formula, space group, system, functional, remark, highest-frequency Γ mode without LO–TO splitting [cm-1], measured
orthorhombic GdMoN3, Cmcm, -, DFT-r2SCAN, without LO-TO splitting, 934, -
orthorhombic Pd3S, Cmcm, -, DFT-HSE06, without LO-TO splitting, 370, -
MgFeNi2C, P4/mmm, -1% uniaxial strain along [100], DFT-r2SCAN, doubtful; without LO-TO splitting, 618, -
tetragonal ordered MgS0.8Te0.2, I-4m2, "+2% biaxial strain in the (001) plane, other dimensions held", r2SCAN+D3(BJ)-ATM, without LO-TO splitting, 375, -
rhombohedral SrCdSn2O6, R3, -, DFT-r2SCAN, without LO-TO splitting, 747, -
hexagonal Ta4ZnC2P, P-6m2, -, HSEsol, without LO-TO splitting, 689, -
tetragonal SiSe2, I-42d, -, PET-OMAD-S (machine-learned potential), without LO-TO splitting, 441, "SiSe2 (bulk chain structure of edge-sharing tetrahedra, Ibam): highest zone-centre phonon 515 cm⁻¹ (Raman)"
rhombohedral ordered Sn0.5Ge2.5Pb2, R3m, -, PET-MAD-S 1.6 (machine-learned potential), without LO-TO splitting, 211, -
trigonal TlGa3Al2As6, P3m1, -, DFT-r2SCAN, without LO-TO splitting, 375, -
trigonal CdBeSSe, P3m1, -, DFT-r2SCAN, without LO-TO splitting, 610, -
AlB2-type CrB2, P6/mmm, "+2.25% biaxial strain in the (11-20) plane, other dimensions held", SOGGA, without LO-TO splitting, 919, -
BaAg2SiSe4, I-42m, +1.5% biaxial strain in the (001) plane, DFT-HSE06, without LO-TO splitting, 413, -